{"formula": "K2PdSe10", "sg": "#55", "xc": "PBE0", "volume [Å³/atom]": 31.2}
{"formula": "YAu2", "sg": "#139", "xc": "PBEsol", "volume [Å³/atom]": 20.2}
{"formula": "antifluorite dilithium sulfide", "xc": "rev-vdW-DF2", "volume [Å³/atom]": 15.3, "measured": "volume 15.62 Å³/atom (diffraction)"}
{"formula": "KCu3S2", "sg": "#12", "xc": "LDA", "volume [Å³/atom]": 16.4, "measured": "volume 18.23 Å³/atom (diffraction)"}
{"formula": "K3SmAs2S8", "sg": "#15", "xc": "HSE06+D3", "volume [Å³/atom]": 25.8, "measured": "volume 27.49 Å³/atom (220 K, diffraction)"}
{"formula": "NaCl-type ytterbium(II) selenide", "xc": "OFR2", "volume [Å³/atom]": 23.6, "measured": "volume 26.09 Å³/atom (diffraction)"}
{"formula": "Ti2CS", "sg": "#194", "xc": "RPBE", "volume [Å³/atom]": 12.8, "measured": "volume 12.49 Å³/atom (diffraction)"}
{"formula": "B2 YIr", "sg": "#221", "xc": "HSEsol", "volume [Å³/atom]": 19.3, "measured": "volume 19.65 Å³/atom (diffraction)"}
{"formula": "tetragonal lanthanum carbide", "sg": "#139", "xc": "MACE-MPA-0 (a learned potential that was trained on PBE), at its own relaxed structure and not DFT's", "volume [Å³/atom]": 17.2, "measured": "volume 16.95 Å³/atom (diffraction)"}
{"formula": "BaV2O5(SeO3)", "sg": "Pnma", "xc": "PBE", "volume [Å³/atom]": 14.9, "measured": "volume 14.02 Å³/atom (296 K, diffraction)"}
{"formula": "CdCl2-type nickel diiodide", "xc": "rev-vdW-DF2", "volume [Å³/atom]": 28.2}
{"formula": "β-cadmium tellurite", "sg": "#62", "xc": "MS2", "volume [Å³/atom]": 14.9, "measured": "volume 14.95 Å³/atom (293 K, diffraction)"}
{"formula": "Ce3Al", "sg": "P63/mmc", "xc": "MS2", "volume [Å³/atom]": 25.6, "measured": "volume 29.27 Å³/atom (diffraction)"}
{"formula": "Ca2AlTaO6", "sg": "#14", "xc": "revPBE", "volume [Å³/atom]": 11.6}
{"formula": "Heusler Pd2MnSn", "xc": "MACE-MPA-0 (a learned potential that was trained on PBE), at its own relaxed structure and not DFT's", "volume [Å³/atom]": 16.5, "measured": "volume 16.25 Å³/atom (diffraction)"}
{"formula": "GdCd4O(BO3)3", "sg": "Cm", "xc": "HSE06+D3", "volume [Å³/atom]": 11.8, "measured": "volume 12.04 Å³/atom (293 K, diffraction)"}
{"formula": "magnetite (Fe3O4)", "sg": "Fd-3m", "xc": "PBE+U", "volume [Å³/atom]": 11.1, "measured": "volume 10.51 Å³/atom (14 K, diffraction)"}
{"formula": "MgCu2-type NdPt2", "xc": "PET-OMat (a learned potential that was trained on PBE), at its own relaxed structure and not DFT's", "volume [Å³/atom]": 19.8, "measured": "volume 18.98 Å³/atom (diffraction)"}
{"formula": "Ba3GeS5", "sg": "#62", "xc": "RPBE", "volume [Å³/atom]": 30.0, "measured": "volume 27.49 Å³/atom (296 K, diffraction)"}
{"formula": "Sc5Si3", "sg": "#193", "xc": "PBE+D3", "volume [Å³/atom]": 18.9}
{"formula": "Li3BO3", "sg": "P21/c", "xc": "LDA", "volume [Å³/atom]": 8.2, "measured": "volume 8.74 Å³/atom (diffraction)"}
{"formula": "anatase titanium(IV) oxide", "xc": "PBE+D3", "volume [Å³/atom]": 11.4, "measured": "volume 11.37 Å³/atom (298 K, diffraction)"}
{"formula": "WAl4", "sg": "#8", "xc": "r2SCAN", "volume [Å³/atom]": 15.8}
{"formula": "α-VIr", "sg": "#65", "xc": "BEEF-vdW", "volume [Å³/atom]": 13.9, "measured": "volume 13.67 Å³/atom (diffraction)"}
{"formula": "Zn3In2S6", "sg": "#156", "xc": "r2SCAN+rVV10", "volume [Å³/atom]": 21.3, "measured": "volume 22.29 Å³/atom (diffraction)"}
{"formula": "hexaboron monoxide", "sg": "#166", "xc": "BLYP", "volume [Å³/atom]": 7.5, "measured": "volume 7.37 Å³/atom (diffraction)"}
{"formula": "YbAs", "sg": "Fm-3m", "xc": "PBEsol", "volume [Å³/atom]": 23.1, "measured": "volume 23.12 Å³/atom (diffraction)"}
{"formula": "C15 Laves phase CeIr2", "xc": "BEEF-vdW", "volume [Å³/atom]": 18.7}
{"formula": "IrGe", "sg": "Pnma", "xc": "vdW-DF2", "volume [Å³/atom]": 18.0, "measured": "volume 15.37 Å³/atom (diffraction)"}
{"formula": "spinel mercury thiochromite", "xc": "PBE", "volume [Å³/atom]": 19.7}
{"formula": "monoclinic Cu2GeS3", "sg": "Cc", "xc": "PBE", "volume [Å³/atom]": 18.9}
{"formula": "rock salt magnesium monosulfide", "sg": "#225", "xc": "r2SCAN", "volume [Å³/atom]": 17.7, "measured": "volume 17.61 Å³/atom (diffraction)"}